KGdPdO₃ (C2/m) by DFT-r2SCAN → volume 14.9 Å³/atom [measured: volume 15.04 Å³/atom (294 K, diffraction)]
Pd₄Cu₅Ge (P4/m) by DFT-r2SCAN → volume 13.2 Å³/atom
Cs₁₂Pb₁₁ZnBr₂₄Cl₁₂ (C2/m), spin-restricted by HSEsol → volume 35.6 Å³/atom
BiInS₂ (P-1) by DFT-r2SCAN → volume 27.5 Å³/atom
Ba₂ZnAs₂ (Ibam) by DFT-r2SCAN → volume 30.7 Å³/atom [measured: volume 30.14 Å³/atom (200 K, diffraction)]
Al₈BC₅ (R-3m) by DFT-r2SCAN → volume 11.8 Å³/atom
Cu₁₆Cd₇PdO₃₂ (I-4) by r2SCAN+U → volume 10.6 Å³/atom
U₂Tc (Cmmm) by r2SCAN+rVV10 → volume 18.5 Å³/atom
Ca₃AgAl₃Ge₂ (P-62m) by r2SCAN+rVV10 → volume 23.1 Å³/atom
Th₃AsN₃ (R-3) by DFT-HSE06 → volume 21.6 Å³/atom
LaPd₂GeSb (P4/nmm) by r2SCAN+rVV10 → volume 20.8 Å³/atom
SrSm₂Mo₄O₁₆ (C2/c) by DFT-HSE06 → volume 14.1 Å³/atom
MnFeGa (P4/mmm) by DFT-r2SCAN → volume 12.9 Å³/atom
KGeP (P6₃mc) by r2SCAN+rVV10 → volume 24.7 Å³/atom
Pt₂AlCrO₈ (Immm) by r2SCAN+U → volume 10.0 Å³/atom
La₁₁ScIn₂₀O₄₈ (F222) by DFT-HSE06 → volume 14.7 Å³/atom
rhombohedral aluminium carbide by r2SCAN+D4 → volume 11.4 Å³/atom [measured: volume 11.42 Å³/atom (diffraction)]
IrSi64 (R-3m) by DFT-r2SCAN → volume 20.0 Å³/atom
Ni₆GeSi (P4/mmm) by DFT-r2SCAN → volume 10.7 Å³/atom
Mg₆AgIn₃ (P2₁/m) by DFT-r2SCAN → volume 21.6 Å³/atom
Ag₂MnGeTe₄ (I-42m) by DFT-r2SCAN → volume 31.4 Å³/atom
Ni₂GeSi (P2₁/m) by r2SCAN+rVV10 → volume 12.5 Å³/atom
Cs₂Sr₃Cl₈ (P-1), spin-restricted by r2SCAN+rVV10 → volume 36.2 Å³/atom
Bi₃SbTe₆ (R-3m) by HSE06+D3 → volume 31.8 Å³/atom